Computed values

defect chalcopyrite cadmium gallium selenide in I-4 by PBE => mean atomic volume 27.0 Å³ per atom; vs measured: volume = 25.28 Å³/atom (diffraction)
tetragonal Ba2SnTiO6 in P4/mmm, lattice fixed to that of Pb2SnTiO6 by PBEsol => average nearest-neighbor distance ⟨dNN⟩ 2.149 Å, average distance from the Ba site to its first coordination shell 2.834 Å
SrAl2PbO6 in P4/mmm by PBE => heat of formation -2.20 eV/atom
cubic Mn3AlC in Pm-3m, moments aligned ferromagnetically by TPSS => electronic density of states near the Fermi level (within about 0.4 eV) 0.811 states/eV per atom, spin polarization near the Fermi level -34.34 %, max. atomic spin moment ms 1.360 μB; vs measured: Mn3AlC (perovskite type, Pm-3m): ordered moment = 1.25 μB (for Mn)
anti-Ruddlesden–Popper Ba4As2O in I4/mmm by PBEsol => conduction-band effective mass 0.19 mₑ
cubic perovskite BaMoO3 in Pm-3m, +1% biaxial strain in the (110) plane by AM05 (remark: doubtful: the k-mesh, or the interpolation on it, may be too coarse) => electronic density of states near the Fermi level (within about 0.2 eV) 0.377 states/eV per atom
orthorhombic ordered TiSi0.5Ge0.5 in Pmmm, at 10 GPa by LDA => mean atomic volume 13.5 Å³ per atom
CdZn3S2Se2 in R3m, +2.4% biaxial strain in the (11-20) plane by r²SCAN => strain-induced change in total energy 9.653 meV/atom, direction-averaged in-plane stress σip (positive for tension) 2.819 GPa
trigonal Na6Se5O in P31m, lattice fixed to that of Na6S5O by PBEsol (remark: doubtful) => electronic density of states near the Fermi level (within about 0.4 eV) 0.250 states/eV per atom
zirconium disulfide, sheet, biaxial strain ε∥ = +1.5% by PET-OMat-S+D3(BJ) (machine-learned potential) (remark: without LO-TO splitting) => ω_max(Γ) 344 cm⁻¹
tetragonal Na2Zn2CSe in P4mm, +2.4% [001] uniaxial strain, lateral dimensions fixed by PET-OMat-S (machine-learned potential) => strain-induced change in total energy 1.050 meV/atom, uniaxial tensile stress (negative in compression) 0.857 GPa
Ba2Hf2Bi3Br3 in P-6m2 by LDA (remark: doubtful: it includes the strain energy of another functional's geometry) => heat of formation -1.05 eV/atom
tetragonal Fe6PtAu in P4/mmm by PBEsol => electronic density of states near the Fermi level (within about 0.2 eV) 0.996 states/eV per atom, spin polarization near the Fermi level -59.65 %, Hill shear modulus 66.90 GPa, VRH Young's modulus 179.9 GPa, elastic stiffness coefficient c11 236.7 GPa, elastic stiffness coefficient c12 165.0 GPa
hexagonal boron nitride by LDA => conduction-band effective mass 0.51 mₑ
W2S3Se, sheet, on the lattice of Ti2S3Se by PBEsol+SOC (remark: doubtful) => ionization potential (IP) 5.20 eV
orthorhombic ordered MgS0.25Se0.5Te0.25 in Pmm2 by mBJ => calculated energy gap 2.98 eV
YSc4N5 in C2/m, -4.5% biaxial strain in the (010) plane, other dimensions held by PBE => calculated energy gap 0.00 eV
monoclinic CrFeB8 in P2/m, under biaxial strain of -2.4% in the (001) plane by MACE-MPA-0 (machine-learned potential) => strain-induced change in total energy 14.08 meV/atom, direction-averaged in-plane stress σip (positive for tension) -13.20 GPa
rhombohedral CuIn in R-3m, at 5 GPa by PBE => electronic density of states near the Fermi level (within about 0.2 eV) 0.357 states/eV per atom, Fermi-surface average of vF 12.06 10⁵ m/s
hexagonal ordered W0.5Mo0.5S2 in P-6m2 by LDA (remark: doubtful: it includes the strain energy of another functional's geometry) => heat of formation -1.05 eV/atom
cubic barium titanate in Pm-3m by r²SCAN => lowest zone-centre optic mode frequency (negative when imaginary) -225.8 cm⁻¹, relative permittivity εr (electronic contribution, averaged over directions) 6.043, directionally averaged long-wavelength refractive index 2.458, optical anisotropy Δn (ne − no) 0.000; vs measured: refractive index = 2.4 (cubic perovskite, single crystal); BaTiO3 (P4mm): electronic permittivity = 5.4; BaTiO3 (tetragonal, P4mm): size of the birefringence = 0.055 (single crystal, 298 K, negative, n_c - n_a = -0.055)
tetragonal Li2MnN2O8 in P4bm by PBE+U => max. atomic spin moment ms 2.750 μB
monoclinic Ni4B3 in C2/c, under biaxial strain of +2% in the (001) plane by MACE-MPA-0 (machine-learned potential) => mean atomic volume 8.6 Å³ per atom; vs measured: unstrained Ni4B3 (C2/c): volume = 8.52 Å³/atom (diffraction)
orthorhombic ordered Sn0.25Si0.75O2 in Immm by LDA => conduction-band effective mass 0.34 mₑ